Simulation summary

monoclinic hafnium dioxide was studied in PBEsol, where its computed smallest direct gap equals 3.975 eV. As measured, it has a smallest direct gap of 5.61 eV (monoclinic, powder, 300 K, diffuse reflectance). HfSi5N8 in Pm, #6 was studied in GLLB-SC, where its mean electron effective mass equals 0.97 electron masses. Within PBEsol, CaZnO2 in P-4m2, #115 is found to have a formation energy of -2.12 eV per atom. Bi2VAsO8 in I-4, #82 (+0.8% biaxial strain in the (110) plane) was studied in PET-OMat-S (machine-learned potential), where its volume equals 13.2 Å³ per atom.